DFT results

compound  space group  system  measured  method  result
CdPbO2  -  sheet  -  rev-vdW-DF2  electron effective mass 0.76 m_e
hexagonal CuFe  P-6m2, #187  on the lattice of NiFe  unstrained CuFe (alloy, Fm-3m): saturation moment per atom = 1.162 μB (0 K, saturation magnetization)  PBEsol  magnetic moment per atom 1.15 μB/atom
Pb2ZnF6  I4/mmm  -  -  HSE06@PBE  calculated minimum direct energy gap 6.256 eV
TiIrSi2  P4/mmm  -  -  PBEsol  cell volume per atom 13.6 Å³ per atom